Computed values

1. BaMgBiF [P4/nmm], (100) surface, 13.9 Å film: HISS+SOC calculated lowest direct band-gap energy E_dir 1.227 eV; vs experiment: bulk BaMgBiF (LaOAgS-type (1111) tetragonal, P4/nmm): band gap 0.9 eV (powder, diffuse reflectance)
2. TlCl [Fm-3m]: GW (G₀W₀@r²SCAN) calculated lowest direct band-gap energy E_dir 3.949 eV; vs experiment: TlCl (Pm-3m): smallest direct gap 3.42 eV
3. M-type TaYO4(110), 9.5 Å film: HSEsol calculated lowest direct band-gap energy E_dir 5.313 eV; vs experiment: bulk TaYO4 (C2/c): band gap 5.0 eV (transmittance)
4. GaIrFeHf [F-43m]: r²SCAN (remark: doubtful: the gap is so narrow that the bands may be crossed or inverted) calculated lowest direct band-gap energy E_dir 0.178 eV
5. ZrSn2Se6 [R-3]: HSE06+D3 calculated lowest direct band-gap energy E_dir 1.202 eV
6. Al2Ga3Sb5(100) [C2], 4.8 Å film: HSE calculated lowest direct band-gap energy E_dir 0.414 eV; vs experiment: Al0.4Ga0.6Sb (alloy, F-43m): band gap 1.16 eV (300 K, cast ingot, p-type 8.6e17 to 2.8e18 cm-3, optical)
7. CdAgNaSe2(11-20) [P3m1], 8.7 Å film: HSE calculated lowest direct band-gap energy E_dir 2.418 eV
8. Zn2Hg3Se2Te3(010) [Cm], 6.5 Å film: GGA-PBEsol calculated lowest direct band-gap energy E_dir 1.041 eV